First-principles data

Ba5Se4Te in Immm, #71 by BEEF-vdW -> calculated band gap Eg 1.94 eV
CaAg6Ga4 in P-6m2, #187, substitutional Ge impurity at the Ga site (9-fold site), 1-in-12 replacement by DFT (r2SCAN) -> density of states within about 0.4 eV of the Fermi energy 0.338 states/eV per atom
Hg2Zn3S4Se in Cm by hybrid DFT (HSE06) -> formation energy -0.66 eV atom⁻¹
Ti2Pt2Cu2InAl in P-4m2, #115, neutral Cu-site vacancy, 32-atom supercell by r2SCAN+SOC -> density of states within about 0.4 eV of the Fermi energy 0.437 states/eV per atom
L21 TaCo2Ga by DFT-PBEsol -> volume 12.7 Å3/atom [lab value: volume = 12.99 Å³/atom (diffraction)]
Sr2MgBi2 in Cmc2_1, #36, (110) surface, 9.4 Å thick by DFT (r2SCAN) -> electron affinity (EA) 2.38 eV
Zr3NiO in Cmcm, #63, substitutional Ge impurity at the Ni site, 1-in-6 replacement by hybrid DFT (HSE06) -> substitutional energy -0.56 eV
YTaN2 in R-3m, #166, (10-10) surface, 4.6 Å thick by DFT (r2SCAN) -> density of states within about 0.2 eV of the Fermi energy 0.224 states/eV per atom
BaZrN2, (100) film, about 10 Å thick, with Pb for the outermost Ba by DFT-PBEsol -> electron affinity (EA) 2.79 eV
Ti6CoGa2 in P-62m, #189 by DFT (LDA) -> elastic stiffness coefficient c33 218.6 GPa, elastic stiffness coefficient c44 65.83 GPa, Poisson's ratio (Voigt–Reuss–Hill average) 0.307
fluorite-type AuIn2, substitutional Mn impurity at the Au site, 1-in-8 replacement by DFT-PBEsol (remark: doubtful: a missing or small moment may come from starting with too little spin, or none) -> density of states within about 0.4 eV of the Fermi energy 0.470 states/eV per atom
Mo3Co3Al2 in R32, #155, (10-10) surface, 6.0 Å thick by HSE12s (remark: doubtful: it includes the strain energy of another functional's geometry) -> surface energy per unit area 2.41 J/m^2
In6GaP4As3 in P1, #1, neutral In-site vacancy (site 1 of 6), 28-atom supercell by r2SCAN+D3(BJ)-ATM -> calculated energy separation between the highest filled and lowest empty states 0.000 eV
Fe4Co2PtNi in P4/mmm, Pd substituting for Pt, 1 in 4 by DFT-PBEsol -> length of lattice vector a 5.142 Å, lattice parameter c 3.480 Å, ⟨d⟩ from the doped site to its 12 NNs 2.562 Å, volumetric strain based on volume per atom -0.059 %
inverse Heusler Mn2CoGa, (110) surface, 4.0 Å thick by DFT (r2SCAN) -> calculated band gap Eg 0.00 eV [lab value: bulk Mn2CoGa (F-43m): band gap = 0 eV (metallic, no gap)]
AgCu2Al4 in R-3m, #166, (0001) surface, 15.3 Å thick by DFT (r2SCAN) -> average distance from each atom to its closest neighbor 2.633 Å, geometric slab thickness excluding atomic radii 13.04 Å, shortest nearest-neighbor distance 2.530 Å
Fr2MoCl6 in Fm-3m, #225, neutral Mo-site vacancy, 36-atom supercell, referenced to the pure elements by DFT-PBEsol -> E_form 6.51 eV
BaScIrO6 in P312, #149, neutral interstitial H atom, 27-atom supercell, referenced to the pure elements by MACE-MPA-0 (machine-learned potential) -> E_form -1.64 eV
BaAuZnGa2 in I-4m2, #119, (100) surface, 6.9 Å thick by DFT (r2SCAN) -> density of states within about 0.2 eV of the Fermi energy 0.601 states/eV per atom
CdGa2HfO6 in P-3m1, (11-20) surface, 3.4 Å film by HISS -> calculated min. direct gap 4.963 eV
Pt9CuSn2 in P4/mmm, Ga substituting for Pt (site 4 of 4), 1 in 18 by DFT-PBEsol -> density of states within about 0.4 eV of the Fermi energy 0.554 states/eV per atom
ZnCd4S5 in I-4, #82 by hybrid DFT (HSE06) -> median of the optical transition energies 7.152 eV
CaFeOSe in Pnma, #62 by PBEsol+DMFT -> largest paramagnetic-state d-shell local moment at long times 3.777 Bohr magnetons, largest instantaneous d-shell moment m_inst 3.809 Bohr magnetons
FePd3 in I4/mmm, #139 by hybrid DFT (HSE06) -> density of states within about 0.2 eV of the Fermi energy 0.333 states/eV per atom, spin polarization near the Fermi level -27.47 %, maximum local spin moment 3.771 Bohr magnetons [lab value: FePd3 (ordered AuCu3 type, Pm-3m): ordered moment = 2.73 μB (for Fe)]
Mg3Sn5O8 in Cmm2, sheet, 1 layer by r2SCAN+D3(BJ) -> cleavage energy Ecl 0.33 J/m^2
trirutile MgBi2O6, substitutional N impurity at the O site (site 1 of 2), 1-in-24 replacement by sX-LDA -> calculated max. energy gap near EF 0.268 eV, calculated energy separation between the highest filled and lowest empty states 0.268 eV, total spin magnetic moment of the cell 1 Bohr magnetons, maximum local spin moment 1.040 Bohr magnetons [lab value: undoped MgBi2O6 (trirutile, P42/mnm): band gap = 1.61 eV]
Pt6PdNi in P4/mmm, #123, neutral antisite Pd on the Pt sublattice (next to 4 Pd and 8 Pt), 32-atom supercell by DFT-PBEsol -> density of states within about 0.4 eV of the Fermi energy 1.468 states/eV per atom, spin polarization near the Fermi level -17.07 %, total spin magnetic moment of the cell 6.357 Bohr magnetons, maximum local spin moment 0.745 Bohr magnetons
CaInAlF6 in P312, Na substituting for Ca, 1 in 6 by DFT (r2SCAN) -> substitutional energy 4.41 eV
Ta5Ru6Pt in Immm, #71, (001) surface, 12.7 Å thick by MACE-MPA-0 (machine-learned potential) -> surface energy per unit area 2.57 J/m^2
BaPdNiGa in R3m, (11-20) surface, 4.3 Å film by DFT (LDA) (remark: doubtful) -> density of states within about 0.2 eV of the Fermi energy 0.806 states/eV per atom
Y2PtSi3 in P6/mmm, Ti substituting for Y (next to 12 Si), 1 in 8 by SCAN -> density of states within about 0.4 eV of the Fermi energy 0.306 states/eV per atom
Zn4SSe3 in Cm by HISS -> calculated max. energy gap near EF 2.998 eV, calculated energy separation between the highest filled and lowest empty states 2.998 eV